According to DFT (PBEsol), ZrV2 (space group P63/mmc) has an atomic volume of 16 A^3/atom. When ZrV2 (Fd-3m) is measured, the volume is 17.09 Å³/atom (diffraction).
At the HISS level, Br4FeTl (001) (space group Pnna) (d_slab = 5.1 Å) (remark: not the ground state) shows an ionisation energy of 8.1 eV.
According to BEEF-vdW, Se5SrY4 (space group C2/m) (remark: doubtful: it includes the strain energy of another functional's geometry) has a formation energy of -1.8 eV atom⁻¹.
At the HSE12s level, Al2As4Ga3Sb (010) (space group Cm) (d_slab = 8.2 Å) shows an electron affinity (EA) of 3.9 eV.
According to PET-MAD-S 1.6 (machine-learned potential), Sb2SiZr6 (10-10) (space group P-62m) (d_slab = 19.5 Å) has a surface energy per unit area of 1.5 J m⁻².
According to hybrid DFT (HSE06), AuGaSc (space group P-62m) has a formation energy of -0.8 eV atom⁻¹.
At the DFT (PBEsol) level, Ag2SnZn2 (space group P4/mbm) shows an a-axis length of 7.894 Å, a c-axis lattice parameter of 2.841 Å, a ρ of 8.726 g/cm3, a mean nearest-neighbour distance of 2.688 Å and a shortest nearest-neighbor distance of 2.602 Å.
According to MACE-MPA-0 (machine-learned potential), CsKNa2Te2 (space group P-3m1) has a bulk modulus B0 of 14 GPa.